InGaSeTe [No. 69]
functional: GGA-PBE
calculated bandgap energy: 0.00 eV

ordered Ta0.5Nb0.5B [No. 38], +1% [100] uniaxial strain
functional: GGA-PBE
calculated bandgap energy: 0.00 eV

Sr3Nb2S7 [No. 12], under an applied pressure of 2 GPa
functional: GGA-PBE
calculated bandgap energy: 0.00 eV

beta-GaAlO3, +5.4% shear deformation between [001] and [010]
functional: HSE06@PBE
calculated bandgap energy: 5.06 eV
lab value: GaAlO3 (alloy, R-3c): band gap 6.45 eV (film, XPS energy-loss onset)